DFT results

crystal  space group  case  method  remark  result  observed
hexagonal close-packed thulium  -  -1.5% biaxial strain in the (0001) plane  CHGNet 0.3.0 (machine-learned potential)  -  E(ε) − E(0) 2.475 meV/atom; direction-averaged in-plane stress σip (positive for tension) -1.016 GPa  -
GaN (gallium mononitride)  -  +1% biaxial strain in the (0001) plane  GFN1-xTB (tight binding)  -  cell volume per atom 13.2 Å^3/atom  unstrained GaN (P63mc): volume = 11.52 Å³/atom (diffraction)
NbSiC2  R3m  -  DFT (PBEsol)  -  cell volume per atom 12.1 Å^3/atom  -
Ta2VC3  Immm  -2.4% biaxial strain in the (001) plane  DFT (PBE)  -  cell volume per atom 10.3 Å^3/atom  -
Li3Bi (trilithium bismuthide)  P63/mmc  -  DFT (r2SCAN)  doubtful: the average over energy may be far from the value at the Fermi level itself, and can even change the other way  density of states within about 0.2 eV of the Fermi energy 0.125 states/eV per atom  -
Zr2Al3C4  P63/mmc  -1% uniaxial strain along [11-20]  DFT (PBE)  -  cell volume per atom 12.0 Å^3/atom  -
MgZn2O3  P3m1  -  DFT-LDA  -  calculated band gap 1.16 eV  MgZn2O3 (alloy, P63mc): band gap = 3.99 eV (film, optical transmission)
ScAlN2  P-3m1  +5.4% shear strain between [1-100] and [0001]  DFT (PBEsol)  doubtful: the gap is so narrow that the bands may be crossed or inverted  calculated band gap 0.10 eV  -
Al4HfZrC5  R3m  +1.6% biaxial strain in the (0001) plane  MACE-MPA-0 (machine-learned potential)  -  cell volume per atom 12.4 Å^3/atom  -
HgCd4S5  R3m  -  Stillinger-Weber (force field)  -  cell volume per atom 24.9 Å^3/atom  -
TiCrAlC  P63mc  -  DFT-LDA  doubtful: it includes the strain energy of another functional's geometry  E_f -0.49 eV/atom  -
LiCdSn  P63/mmc  -  DFT (PBEsol)  -  cell volume per atom 21.8 Å^3/atom  -
B2 WMo  -  -4.5% uniaxial strain along [111]  DFT (PBEsol)  -  frequency of the lowest Γ-point optical mode (negative values denote imaginary frequencies) 180.0 cm⁻¹  -
PbGeAs2  -  sheet  PBE+D3(BJ)  doubtful: the gap is so narrow that the bands may be crossed or inverted  calculated smallest direct gap 0.068 eV  -
Cd2OTe  P3m1  at 2 GPa  DFT (PBE)  -  relative volume change -4.006 %  -
Cu5NiSn2  Amm2  at 5 GPa  DFT (PBEsol)  -  a-axis length 4.218 Å; unit-cell parameter b 5.324 Å; c-axis lattice parameter 9.354 Å; ρ 9.705 g/cm³; nearest-neighbor distance averaged over all atoms 2.551 Å; shortest Cu–X distance (X in the first shell) 2.506 Å  -